* cubic Ba₂CaWO₆: r²SCAN D_calc 6.65 g/cc, cohesive energy of the solid 6.19 eV per atom
* TaRu₂B₂ (P3₁): r²SCAN current spin polarization (I_maj − I_min)/(I_maj + I_min) 0.0 %, smallest principal value of the plasma frequency tensor 1.76 eV, largest principal plasma frequency 1.91 eV, bulk resistivity times mean free path, ρ_0λ 22.0 10⁻¹⁶ Ω m², resistivity × electron MFP, best axis 21.9 10⁻¹⁶ Ω m², highest ρλ among the transport axes 22.1 10⁻¹⁶ Ω m²
* ordered Mg₀.₅Cd₀.₅In₂Se₄ (F4̄3m): HSE theoretical band-gap energy 1.37 eV
* LiN₃ (C2/m): r²SCAN minimum optical vibrational frequency 117 cm^-1, maximum zone-center phonon frequency without the nonanalytic correction 2160 cm^-1, root mean square phonon frequency ω_rms 747 cm^-1
* NaCaI₃ (R3c), carriers: electrons: HSE06 with spin-orbit coupling where it matters electron effective mass 0.38 m_e
* LiBaBr₃ (Ama2): r²SCAN, of the electrons alone, at long wavelengths birefringence δ 0.027, RI 1.833
* TiNbAl₂ (P4/mmm): r²SCAN rms group velocity of electrons at the Fermi energy 5.65 10⁵ m/s
* AuCu3-type ScIn₃: r²SCAN formation energy per atom -0.40 eV per atom
* cubic KTaO₃: PBEsol, harmonic lowest zone-centre optic phonon wavenumber calculated with PBEsol (negative when imaginary) 56 cm^-1, PBEsol maximum zone-center phonon frequency without the nonanalytic term 527 cm^-1, lowest phonon frequency at cell-doubling q-points (PBEsol, negative if imaginary) 52 cm^-1, largest imaginary phonon frequency from PBEsol (shown as negative, 0 if none) 0 cm^-1, highest phonon frequency calculated with PBEsol 916 cm^-1, centroid of the PBEsol phonon density of states 312 cm^-1; vs experiment: highest zone-centre phonon = 546 cm⁻¹ (single crystal, 300 K, hyper-Raman scattering)
* Li₂Hg₃PbBi₄ (P4/mmm): r²SCAN+rVV10 volume per atom 26.1 Å3/atom
* ScRh₂In (Fm3̄m): r²SCAN magnetic moment per atom 0.00 μB per atom
* AlAsCl8 (F-43m): r²SCAN+D4 formation energy per atom -1.10 eV per atom
* KBr₃ (Pnnm): r²SCAN ε_elec from r2SCAN 3.48
* Cs₃CrN₃ (C2/m): r²SCAN D_calc 4.91 g/cc, formation energy ΔE_cp relative to the most competing phases 7 meV/atom, cohesive energy of the solid 3.21 eV per atom
* Mo₅Re₃ (P4̄m2): r²SCAN D_calc 13.98 g/cc, cohesive energy of the solid 6.34 eV per atom, D(E_F) 0.85 per eV per atom
* Ra₂Pt (R3̄m): r²SCAN formation energy per atom -0.64 eV per atom
* NbSbS₂ (P6₃/mmc): r²SCAN+rVV10 total solar absorptance of a smooth, flat surface 45 %, plasmonic figure of merit −ε′/ε″ at 633 nm 0.06, reflectance at 633 nm 52 %, daylight transmittance at a film thickness of 10 nm 33 %, reflectivity difference ΔR between polarisations at λ = 633 nm 12 points, second-largest principal plasma energy ħω_p as a fraction of the largest 1
* NaGaO2 (I-42d): HSE magnetic moment per atom 0.00 μB per atom
* RbFeSe₂ (C2/c): r²SCAN+rVV10 largest principal effective mass of holes 4.74 m_e, VB1–VB2 splitting at the VBM 0.37 eV, minimum interband spacing to the next-higher band over near-edge electron states 0.03 eV, smallest energy separation to the next band among states near the valence band maximum 0.26 eV
* LiZnI₇ (P1): r²SCAN formation energy per atom -0.52 eV per atom
* Sr₄Cu₄Cd (P3̄m1): r²SCAN, for the best-conducting or the mean polarisation lowest plasmon resonance energy (max-conductivity or avg. polarization) 7.74 eV
* BeTiO₃ (Cmcm): HSE volume per atom 9.5 Å3/atom
* monoclinic GaTe: the Wannier-Mott model (on r²SCAN's masses and permittivity) Wannier-Mott exciton radius 28.0 Å, exciton binding energy in the hydrogenic Wannier model 0.030 eV
* Li7Ba3Pd2 (P-3m1), no spin: r²SCAN formation energy per atom -0.20 eV per atom